Within GGA-PBEsol, a sheet of Sn2SeTe3 (on the lattice of W2SeTe3) (remark: doubtful) is found to have a workfunction of 5.05 eV.

Within GGA-PBE, SnCSiO6 (P2, no. 3) (remark: doubtful: it includes the strain energy of another functional's geometry) is found to have a formation energy of -1.58 eV atom⁻¹.

In the lab, unstrained SiC (R3m) shows a volume of 10.35 Å³/atom (diffraction). Within GGA-PBEsol, 4H-carborundum (under biaxial strain of +1.5% in the (0001) plane) is found to have a V/N of 10.7 Å3/atom.

Within GGA-PBE, Ge2Si (C2/m) (-0.5% biaxial strain in the (001) plane) (remark: without LO-TO splitting) is found to have a highest-frequency Γ mode without LO–TO splitting of 458 cm⁻¹.

Within GGA-PBE, ScZn5 (P6/mmm) is found to have a formation energy of -0.20 eV atom⁻¹.

Within GLLB-SC, aluminum orthotantalate (Cmmm, no. 65) (under biaxial strain of +2% in the (100) plane) is found to have a theoretical smallest direct gap of 4.291 eV.

Within PET-OMAD-S (machine-learned potential), In6P3As2Sb (P-4m2) (at 8 GPa) is found to have a V/N of 24.9 Å3/atom.

GaInPSb (R3m, no. 160) was studied in MACE-MPA-0 (machine-learned potential) (remark: without LO-TO splitting), where its highest-frequency Γ mode without LO–TO splitting equals 318 cm⁻¹.

Within r²SCAN, GeSi3 (R3m, no. 160) (under biaxial strain of +1% in the (0001) plane) is found to have a lowest optical-branch frequency at the BZ center (negative for an imaginary mode) of 101.0 cm⁻¹.

the strontium aluminum titanium oxide SrAl2TiO6 (P-3m1, no. 164) (using the SrAl2HfO6 cell parameters) was studied in GGA-PBE (remark: doubtful), where its m_h* (harmonic average over directions) equals 1.229 m0.

Within PBE0+D3(BJ), the barium zirconium titanium oxide Ba2ZrTiO6 (Fm-3m, no. 225) (uniaxial strain ∥ [110]: +0.5%) is found to have a theoretical smallest direct gap of 4.642 eV.

Within GGA-PBE, Pb2SSe (R-3m, no. 166) (sheared by +1.5% between the [1-100] and [0001] axes) is found to have an energy relative to the unstrained structure of 0.867 meV atom⁻¹ and a σ_shear of 0.633 GPa.

Within PET-MAD-S 1.6+D3(BJ) (machine-learned potential), Ge5SiN8 (R-3m, no. 166) (under biaxial strain of +2.25% in the (11-20) plane) is found to have a V/N of 9.8 Å3/atom.

In experiments on unstrained IrO2 (rutile, P42/mnm), the band gap is 0 eV (metallic, no gap). Within GGA-PBEsol, iridium(IV) oxide (P4_2/mnm, no. 136) (under biaxial strain of -2.25% in the (001) plane) is found to have a theoretical E_g of 0.00 eV.

the platinum iridium nickel silicide PtIr2NiSi4 (Pm, no. 6) was studied in MACE-MPA-0 (machine-learned potential), where its Voigt–Reuss–Hill shear modulus equals 87.61 GPa, its polycrystalline Young's modulus (Hill) equals 226.9 GPa, its Poisson's ratio (Voigt–Reuss–Hill average) equals 0.295, its polycrystalline longitudinal sound velocity equals 5.241 km/s, its S-wave velocity of the polycrystalline material equals 2.825 km/s and its Debye temperature derived from elastic moduli equals 387.8 K.

Within vdW-DF-C09, KRbPt2O3 (R-3m) (remark: doubtful: the gap is so narrow that the bands may be crossed or inverted) is found to have a theoretical smallest direct gap of 0.038 eV.

Within r²SCAN, TaNbMo2Co8 intermetallic (P3m1, no. 156) (uniaxial strain ∥ [1-100]: +1%) is found to have a DOS within ~0.4 eV of E_F of 1.116 states/eV per atom, a spin polarization P close to the Fermi level of -27.81 % and a largest local spin magnetic moment μ_spin of 1.879 μ_B.

CaMg2Bi2 intermetallic (P-3m1, no. 164) (under biaxial strain of -0.5% in the (0001) plane) was studied in r²SCAN, where its lowest optical-branch frequency at the BZ center (negative for an imaginary mode) equals 58.98 cm⁻¹.

MnCoNi2 intermetallic (R3m, no. 160) was studied in MEAM (force field), where its single-crystal elastic constant C11 equals 277.8 GPa, its single-crystal elastic constant C12 equals 151.8 GPa, its single-crystal elastic constant C13 equals 92.68 GPa, its single-crystal elastic constant C33 equals 350.0 GPa and its single-crystal elastic constant C44 equals 14.59 GPa.

Within GGA-PBE, potassium aluminium tetrafluoride (I-4m2, no. 119) (sheared by +1.5% between the [100] and [001] axes) is found to have an energy relative to the unstrained structure of 0.030 meV atom⁻¹ and a σ_shear of 0.024 GPa.

the barium strontium hafnium oxide BaSrHf2O6 (R3m, no. 160) (using the BaSrTi2O6 cell parameters) was studied in HSEsol, where its theoretical E_g equals 5.24 eV.

Within PBE+D3(BJ), Hf2TiS6 (P-3m1) (-0.8% biaxial strain in the (0001) plane) is found to have an energy relative to the unstrained structure of 1.576 meV atom⁻¹ and an average in-plane stress (tensile positive) of -1.420 GPa.

the scandium aluminum nitride ScAlN2 (Cm, no. 8) (uniaxial strain ∥ [001]: -3%) was studied in LAK, where its m_h* (harmonic average over directions) equals 0.818 m0.

the strontium niobium zirconium oxide Sr3Nb2ZrO9 (P-3m1, no. 164) was studied in GGA-PBEsol, where its V/N equals 13.3 Å3/atom.